According to DFT-r2SCAN, tetragonal Al₂BaO₆Ti (space group P4/mmm) (at 1.5 GPa) has a cell volume per atom of 10.2 Å^3/atom.
According to DFT-PBE, an isolated sheet of BiInSe₂Te (remark: doubtful) has a workfunction of 5.80 eV.
At the PBE+D3(BJ) level, trigonal bismuth triiodide (space group P-3) (+3.6% biaxial strain in the (0001) plane) shows an εzz (z normal to the (0001) plane) of -1.347 %.
According to DFT-PBE, rhombohedral ordered Sn₀.₅Ge₀.₅ (space group R-3m) has a density of states within about 0.2 eV of the Fermi energy of 0.192 states/eV per atom and a Fermi-surface average of vF of 5.213 10⁵ m/s.
According to DFT (LDA), tetragonal AuPb₂ (space group I4/mcm) (remark: without LO-TO splitting) has a highest-frequency Γ mode without LO–TO splitting of 141 cm⁻¹.
According to DFT-PBEsol, orthorhombic La₂O₇ScTa (space group Cmmm) has a computed bandgap of 2.68 eV.
At the DFT-PBEsol level, orthorhombic CoFe₂Mn (space group Pmmm) (-1.5% uniaxial strain along [100]) shows a density of states within about 0.2 eV of the Fermi energy of 0.957 states/eV per atom, a Fermi-surface average of vF of 2.536 10⁵ m/s, a degree of spin polarisation around EF of 53.13 %, a maximum local spin moment of 2.499 μ_B, an E(ε) − E(0) of 1.376 meV atom⁻¹ and a uniaxial stress (tension positive) of -3.005 GPa.
According to PET-MAD-S 1.6 (machine-learned potential), ZrO2 (space group P42/nmc) (+3% uniaxial strain along [110]) has an E(ε) − E(0) of 12.76 meV atom⁻¹ and a uniaxial stress (tension positive) of 11.97 GPa.
According to LAK, orthorhombic MoRu₃ (space group Imm2) has a density of states within about 0.2 eV of the Fermi energy of 0.808 states/eV per atom and a Fermi-surface average of vF of 5.136 10⁵ m/s.
According to Tersoff (force field), 4H-silicon carbide (space group P6₃mc) (at 9 GPa) has a cell volume per atom of 10.0 Å^3/atom. Experimentally, SiC (24-layer polytype, R3m) at ambient pressure has a volume of 10.37 Å³/atom (diffraction).
At the DFT (LDA) level, trigonal ordered Cd₀.₅Zn₀.₅O (space group P3m1) (-2.25% biaxial strain in the (0001) plane, other dimensions held) shows an E(ε) − E(0) of 11.44 meV atom⁻¹ and a ⟨σ∥⟩ (tension positive) of -6.349 GPa.
According to rSCAN, monoclinic Be₃CdO₄ (space group Pm) has a computed bandgap of 2.25 eV.
At the PET-OMat-S (machine-learned potential) level, orthorhombic GaN₃Sc₂ (space group Immm) (remark: without LO-TO splitting) shows a highest-frequency Γ mode without LO–TO splitting of 582 cm⁻¹.
According to DFT (LDA), monoclinic Al₃GaO₈Zn₂ (space group Cm) (+2% uniaxial strain along [010]) (remark: doubtful) has a hole eff. mass (directional harmonic avg.) of 1.461 m₀.
At the DFT-PBE level, orthorhombic magnesium silicon nitride (space group Pna2₁) (-1% uniaxial strain along [100]) shows an average electron effective mass of 0.35 m₀.
At the DFT-PBE level, cubic Ba₂LaO₆Sb (space group Fm-3m) shows a cell volume per atom of 16.7 Å^3/atom.
At the CHGNet 0.3.0 (machine-learned potential) level, cubic perovskite lead metastannate (+2% uniaxial strain along [001]) shows a cell volume per atom of 14.2 Å^3/atom. Measurements on unstrained PbSnO3 (Fd-3m) find a volume of 15.39 Å³/atom (diffraction).
According to DFT-PBE, tetragonal BST50 (space group P4mm) (remark: without LO-TO splitting) has a highest-frequency Γ mode without LO–TO splitting of 721 cm⁻¹.
At the DFT-PBEsol level, monoclinic Ge₄NiPtRu₂ (space group Pm) (-2% uniaxial strain along [100]) shows a cell length a of 5.618 Å, a b-axis length of 3.243 Å, a lattice constant c of 12.82 Å, a mass density of 10.61 g/cc, an average nearest-neighbour interatomic distance of 2.425 Å and a shortest bond length from Pt to its first coordination sphere of 2.461 Å.
According to optB88-vdW, hexagonal CuIn₃ (space group P6₃/mmc) (remark: doubtful: it includes the strain energy of another functional's geometry) has a formation enthalpy of 0.18 eV per atom.
At the DFT-PBEsol level, tetragonal Ba₂CdMnO₄ (space group P4/mmm) (-2.4% biaxial strain in the (001) plane) shows a density of states within about 0.4 eV of the Fermi energy of 0.149 states/eV per atom, a maximum local spin moment of 2.230 μ_B and a ⟨σ∥⟩ (tension positive) of -5.448 GPa.
According to DFT-PBE, KI (space group Pm-3m) has an average electron effective mass of 0.30 m₀. Experimentally, KI (Fm-3m) has an electron mass of 0.536 m_e (polaron mass, low temperature, cyclotron resonance).
According to DFT-r2SCAN, trigonal C₃HfMoTa (space group P-3m1) (at 15 GPa) has a density of states within about 0.4 eV of the Fermi energy of 0.318 states/eV per atom.
At the DFT (LDA) level, Cu2PN2Br (space group P-6m2) (on the lattice of Cu2VN2Br) shows a density of states within about 0.2 eV of the Fermi energy of 0.269 states/eV per atom.